Computed values

Q: What does DFT-PBEsol give for ordered Mg₀.₅Cd₀.₂₅Zn₀.₂₅Te (I-4, no. 82)?
A: The lowest q = 0 optical phonon frequency ν_opt (minus sign if imaginary) is 44.56 cm^-1, the average ε_∞ is 7.010, the average lattice thermal conductivity at room temperature is 5.460 W m⁻¹ K⁻¹, the basal-plane (⊥ c) lattice thermal conductivity at room temperature is 5.550 W m⁻¹ K⁻¹, the phonon thermal conductivity along the c-axis at room temperature is 5.282 W m⁻¹ K⁻¹ and the κ_l,avg (300 K, no isotope scattering) is 5.560 W m⁻¹ K⁻¹.

Q: What does r2SCAN+D3(BJ)+SOC give for YSF (Pnma)?
A: The cell volume per atom is 19 Å^3/atom.
Experiment gives YSF (P63/mmc) a volume of 19.75 Å³/atom (diffraction).

Q: What does DFT-PBEsol give for Sc4Ga3Si5 (Cm)?
A: The lowest q = 0 optical phonon frequency ν_opt (minus sign if imaginary) is 96.74 cm^-1.

Q: What does DFT-HSE06 give for GaLa₂Ni (P4/mmm, no. 123)?
A: The C13 is 46.14 GPa, the C33 is 82.45 GPa, the C44 is 11.11 GPa, the Poisson's ratio (Voigt–Reuss–Hill average) is 0.363, the polycrystalline longitudinal sound velocity is 3.460 km s⁻¹ and the transverse elastic wave velocity in the polycrystal is 1.605 km s⁻¹.

Q: What does PET-OMAD-S (machine-learned potential) give for Al₂IrMoRu₂ (I4mm, no. 107)?
A: The E_f is -0.5 eV per atom.

Q: What does PBE0-1/3 give for monoclinic HfO₂ (P2₁/c, no. 14) ([001]–[010] shear strain: +1.12%)?
A: The theoretical smallest direct gap is 7.258 eV.
When unstrained HfO2 (monoclinic, P21/c) is measured, the smallest direct gap is 5.61 eV (powder, 300 K, diffuse reflectance).

Task: estimate the DFT (LDA) result for S₄Se₆Sn₄Ti (P3m1, no. 156) (remark: doubtful: the gap is so narrow that the bands may be crossed or inverted).
Answer: theoretical band-gap energy 0.1 eV

Task: estimate the DFT-PBEsol result for CsLi2TaS4 (I-42m).
Answer: directional harmonic mean hole mass ⟨1/m_h*⟩⁻¹ 1.149 m_e, G_VRH 9.62 GPa, Hill-averaged Young's modulus 25.73 GPa, C11 44.18 GPa, C12 28.12 GPa and C13 14.62 GPa

Q: What does DFT (LDA) give for ordered GaP₀.₂₅As₀.₂₅Sb₀.₅ (I-4, no. 82) (cell parameters taken from In₄PAsSb₂)?
A: The theoretical band-gap energy is 0.0 eV.

Task: estimate the DFT-HSE06 result for AsBaLi (P6₃/mmc, no. 194).
Answer: theoretical band-gap energy 1.6 eV

Task: estimate the DFT-PBEsol result for Al₅TaTi₄ (P4/mmm, no. 123).
Answer: E_f -0.4 eV per atom

Task: estimate the DFT (LDA) result for ordered Mg₀.₂₅Hg₀.₅Zn₀.₂₅Te (P-4m2, no. 115) (remark: without LO-TO splitting).
Answer: highest-frequency Γ mode without LO–TO splitting 276 cm^-1